Computed values

Formula  Symmetry  Case  Theory  Remark  Result  expt.
NaAlF4  Cmcm  -  r²SCAN  without LO-TO splitting  highest phonon wavenumber at q = 0 (without LO–TO splitting) 695 1/cm  -
La4Si2PSe2  P-3m1  -  PBEsol  -  formation energy from the elements -1.54 eV per atom  -
RhNbO4  Cmm2  -  vdW-DF-cx  -  formation energy from the elements -1.90 eV per atom  -
claudetite II (As2O3)  P21/c  -  an independent-particle absorption spectrum (r²SCAN, shifted to G0W0's gap)  -  optical birefringence at 230 nm 0.105; index of refraction at 230 nm 2.14; calculated blueshift of the optical absorption onset from the electronic band gap 0.19 eV  size of the birefringence 0.14 (claudetite, greatest minus least index), refractive index 1.92 (claudetite, at 589 nm, anisotropic crystal)
CaRh2B2  Fddd  -  r²SCAN  -  cell volume per atom 14.4 Å³/atom  volume 14.29 Å³/atom (diffraction)
Li2BeF4  Ama2  -  r²SCAN+rVV10  -  magnetization M 0.00 Bohr magnetons per atom  -
Y20Al19B18  P321  -  r²SCAN  -  calculated density 4.28 g/cm³; cohesive energy E_c 5.13 eV per atom; Fermi-level density of states 0.419 per eV per atom  -
BaCu2In3  P6/mmm  -  PBEsol  -  300 K nanowire resistivity for a square cross section 8 nm on a side 23.5 micro-ohm cm  -
K4P2S6  C2/m  -  r²SCAN  -  calculated density 1.82 g/cm³; cohesive energy E_c 3.37 eV per atom  -
Mg3AuAl2  Pmma  wavelength: 250, thickness: 10  PBEsol, for the best-conducting or the mean polarisation  -  first plasmon energy E_p (best-conducting or mean polarisation) 12.18 eV  -
Ca3Sc2Ti3O12  Ia-3d  -  r²SCAN  -  ε(0) 13.3  -
CrB-type ScSi  -  -  r²SCAN  -  calculated density 3.35 g/cm³; cohesive energy E_c 5.22 eV per atom; Fermi-level density of states 0.486 per eV per atom  density 3.363 g/cm³ (X-ray)
NbSi  Cmcm  wavelength: 1550, thickness: 10  PBEsol  -  C* (CIE L*C*h) 6; α_sol (flat surface) 43 %; light transmittance τ_v of a layer of thickness 10 nm under daylight illumination 22 %; width of the photon-energy interval showing hyperbolic behaviour 0.00 eV; polarised reflectance contrast ΔR at 1550 nm 15 points  -
CaAlSnN3  R3m  -  r²SCAN  -  formation energy from the elements -0.85 eV per atom  -
LiIrBeAl  F-43m  -  r²SCAN  -  calculated density 8.08 g/cm³; energy relative to the most stable decomposition products 84 meV per atom; cohesive energy E_c 4.57 eV per atom; Fermi-level density of states 0.29 per eV per atom  -
TlCrSe2  P-3m1  -  r²SCAN+rVV10  -  cell volume per atom 23.3 Å³/atom  -
Na18PdO8  P-31m  -  r²SCAN  -  calculated VBM–CBM gap 1.49 eV  -
NaFe2As2  I4/mmm  -  PBEsol  -  calculated density 5.97 g/cm³; Fermi-level density of states 0.55 per eV per atom  -
Al2O3  Pbcn  -  r²SCAN  without LO-TO splitting  highest phonon wavenumber at q = 0 (without LO–TO splitting) 814 1/cm  Al2O3 (corundum, R-3c): highest zone-centre phonon 751 cm⁻¹ (ceramic, Raman backscattering)
NiAs-type CuSn  P63/mmc  -  PBEsol  -  calculated density 8.28 g/cm³; Fermi-level density of states 0.32 per eV per atom  -
Zr2InC MAX phase  -  -  PBEsol  -  300 K nanowire resistivity for a square cross section 8 nm on a side 21.4 micro-ohm cm  -
ThPdIn  P-62m  -  r²SCAN+rVV10, from the Fermi surface  -  direction-averaged plasma frequency 2.86 eV  -
Pd2Cu3Hg4In  P4/mmm  -  a learned potential, quasi-harmonic to first order, on a structure that the potential relaxed and DFT didn't  -  direction-averaged linear CTE at 300 K (MLIP) 21.1 10⁻⁶/K; Grüneisen parameter γ at 300 K (MLIP) 3.01; thermal pressure coefficient at 300 K from a machine-learning potential 7.50 MPa/K; MLIP-predicted coefficient of thermal expansion α_a at 300 K 21.6 10⁻⁶/K; b-axis CTE at 300 K (ML potential) 21.6 10⁻⁶/K; thermal expansion coefficient along the c axis at 300 K from a machine-learned potential 20.1 10⁻⁶/K  -
HgGaF4  P-1  -  r²SCAN  -  formation energy from the elements -2.35 eV per atom  -
Ge2SeS  Pmc21  -  r²SCAN  -  calculated Kane parameter E_p for the transition across the lowest direct bandgap 0.21 eV  -
ScCoC2  Amm2  -  r²SCAN  -  α_V/3 at 300 K (r2SCAN, full QHA) 8.1 10⁻⁶/K; r²SCAN fraction of the positive part of CTE(300 K) compensated by modes with γ_i < 0 4 %  -
SrBiI  P4/nmm  -  r²SCAN+rVV10  -  lowest principal plasma energy 0.36 eV; α_sol (flat surface) 42 %; Q_LSP (−ε′/ε″) at 633 nm 0.49; spectral reflectance at 633 nm 68 %  -
Mn3GaC  Pm-3m  -  r²SCAN  -  rms Fermi velocity 2.39 10⁵ m/s  -
RbCu2VS4  Ama2  -  r²SCAN  -  maximum zone-center phonon frequency without the nonanalytic correction 484 1/cm; ν (strongest Raman line) 401 1/cm; differential Raman cross-section per unit volume of the most intense peak above 50 cm⁻¹ 1769.0 10⁻⁹ per cm and steradian; total Raman scattering efficiency above 50 cm⁻¹ (excluding LO modes) 5053.0 10⁻⁹ per cm and steradian; contribution of the strongest Raman mode to the total peak area above 50 cm⁻¹ (without longitudinal optical modes) 35 %  -
LiNO3  R-3c  -  r²SCAN+rVV10  -  calculated density 2.48 g/cm³; energy relative to the most stable decomposition products -281 meV per atom; cohesive energy E_c 4.06 eV per atom  density 2.38 g/cm³ (298 K)
Tl2SnSb2Se6  P-3  -  r²SCAN+rVV10  -  cell volume per atom 29.8 Å³/atom  -
CuTeSCl  P21/c  -  r²SCAN+rVV10  -  calculated VBM–CBM gap 1.23 eV  -